DFT (r2SCAN) predicts that Na2YAgI6 (No. 146) has a calculated VBM–CBM gap of 3.44 eV.
hybrid DFT (HSE06) predicts that TaVPt6 (No. 65) has a calculated VBM–CBM gap of 0.00 eV.
DFT-PBEsol predicts that ordered Mg0.25Zn0.75S (No. 115) has a calculated VBM–CBM gap of 2.30 eV. In experiments on Mg0.25Zn0.75S (alloy, P63mc), the band gap is 3.95 eV (film, 300 K, optical transmission).
TM predicts that Ni5SbTe2 (No. 139) has a calculated VBM–CBM gap of 0.00 eV.
hybrid DFT (HSE06) gives Cu2InGaTe4 (I-42m) a calculated VBM–CBM gap of 0.80 eV. Experimentally, Cu2InGaTe4 (alloy, I-42d) has a band gap of 1.27 eV (film, optical absorption).
hybrid DFT (HSE06) predicts that Na3BaCa2P2Sb (No. 38) has a calculated VBM–CBM gap of 1.39 eV.
OFR2 predicts that Ga2AsBi (No. 160) has a calculated VBM–CBM gap of 0.00 eV.
hybrid DFT (HSE06) predicts that double perovskite Ba2ScSbO6 (+0.75% equibiaxial strain in (001)) has a calculated VBM–CBM gap of 5.19 eV. As measured, unstrained Ba2ScSbO6 (Fm-3m) has a band gap of 4.2 eV (powder, diffuse reflectance).